compound & symmetry & case & theory & mean atomic volume [Å^3/atom] & observed \\
\hline
gallium selenide & Pnnm & - & r2SCAN+D4 & 25.8 & GaSe (P63/mmc): volume 24.24 Å³/atom (diffraction) \\
Ca$_{2}$Ga$_{2}$Al$_{2}$Se$_{7}$S & Pm & - & HSE06 hybrid DFT & 26.0 & - \\
Ba$_{2}$SnGe & Amm2 & +0.75% equibiaxial strain in (001) & MACE-MPA-0 (machine-learned potential) & 37.1 & - \\
zinc hexafluorotitanate & Fm$\bar{3}$m & - & MS0 & 14.8 & - \\
NaIrS2 & P-3m1 & - & DFT (PBEsol) & 17.8 & - \\
HfNb2TiN2 & Pm & - & SevenNet-l3i5 (machine-learned potential) & 13.8 & - \\
scandium dioxide & Immm & - & PET-MAD-S 1.6 (machine-learned potential) & 10.9 & - \\
NbSi2C3 & P3m1 & - & vdW-DF & 12.2 & - \\
Br6 Li2 Rb1 Sb1 & R$\bar{3}$ & (0001) biaxial strain, ε = +0.8% & DFT-LDA & 31.7 & - \\
MgSiO3 & R3c & - & r2SCAN meta-GGA & 8.4 & MgSiO3 (Pbca): volume 10.42 Å³/atom (diffraction) \\
Be2SnSiP4 & I-4 & +1% biaxial strain in the (001) plane & r2SCAN meta-GGA & 18.5 & - \\
Zn$_{4}$OTe$_{2}$S & P$\bar{4}$2m & - & DFT (PBEsol) & 21.0 & - \\